Simulation summary

According to PBE+U, monoclinic Mg2MnO8Ta2 (C2/c, #15) has a maximum local spin moment of 4.620 μB.
According to PBE+U, sigma-Ni2P2O7 (P21/c) (-1% biaxial strain in the (001) plane) (remark: not the ground state) has a maximum local spin moment of 1.748 μB.
According to LDA (VWN), rhombohedral CCrNNb (R3m, #160) has a maximum local spin moment of 1.693 μB.
According to DFT (PBEsol), Cs2MnF4 (I4/mmm) (at 2 GPa) has a maximum local spin moment of 4.543 μB.
According to HSEsol, Cu2CdSnO4 (P-3m1) (at 20 GPa) has a maximum local spin moment of 0.184 μB.
According to DFT (r2SCAN), monoclinic NaO4Rb2V (P2_1/m, #11) has a maximum local spin moment of 0.000 μB.
According to DFT (PBE), orthorhombic Ce2S5Sn (Pbam, #55) (+1% biaxial strain in the (100) plane) has a maximum local spin moment of 0.681 μB. As measured, unstrained Ce2S5Sn (Pbam) has an ordered moment of 1.15 μB (for Ce, in the basal plane, 1.8 K, SQUID magnetometry).
According to DFT (PBEsol), an ultrathin sheet of Cl6CrTi has a maximum local spin moment of 2.992 μB.
At the DFT (PBE) level, rhombohedral FeGaO3 (R-3, #148) shows a maximum local spin moment of 3.672 μB. When FeGaO3 (Pna21) is measured, the ordered moment is 3.9 μB (for Fe, Fe1 site).
At the r2SCAN+rVV10 level, cubic NiO (nickel oxide) (Fm-3m, #225) (remark: not the ground state) shows a maximum local spin moment of 1.677 μB. As measured, it has an ordered moment of 2 μB (rock salt, for Ni).
According to DFT (PBE), PbVO3 (P4mm) (spins alternating (001) planes) has a maximum local spin moment of 1.077 μB.
According to DFT (PBE), LuMn6Al6 (Immm) has a maximum local spin moment of 1.780 μB.
According to DFT (LDA), monoclinic CrMnP2S6 (C2, #5) (+1.5% biaxial strain in the (001) plane) has a maximum local spin moment of 3.786 μB.
According to DFT (PBEsol), Mg3MnO4 (Pm-3m) has a maximum local spin moment of 4.245 μB.
At the DFT (PBE) level, orthorhombic Ba2O6RuTi (Amm2, #38) (remark: doubtful) shows a maximum local spin moment of 0.453 μB.
According to DFT (r2SCAN), K2CaV4O12 (P4/mmm) has a maximum local spin moment of 0.000 μB.
According to PBE+U, SbFeO3 (R3m) has a maximum local spin moment of 4.175 μB.
According to hybrid DFT (HSE06), monoclinic O8TaTi3 (P2/m, #10) has a maximum local spin moment of 0.372 μB.
According to PBE+U, Na4Tl2Cr2O7 (P2/c) has a maximum local spin moment of 1.990 μB.
At the DFT (PBEsol) level, cubic B6Ni20Sn3 (Fm-3m, #225) (+1.5% uniaxial strain along [111]) shows a maximum local spin moment of 0.043 μB, a strain energy of 1.649 meV atom⁻¹ and a σ (uniaxial, tension positive) of 3.423 GPa.
At the SCAN level, PbFeZr2O6 (P4/mmm) shows a maximum local spin moment of 3.697 μB.
According to DFT (r2SCAN), monoclinic F5LiV (C2/c, #15) has a maximum local spin moment of 0.970 μB.
According to DFT (PBEsol), monoclinic MgMnOSe (Pm, #6) (+1% biaxial strain in the (010) plane) has a maximum local spin moment of 4.068 μB.
According to PW91, tetragonal FeF2 (iron(II) fluoride) (P4_2/mnm, #136) has a maximum local spin moment of 3.444 μB. In the lab, it shows an ordered moment of 4.05 μB (rutile, powder, for Fe, neutron diffraction).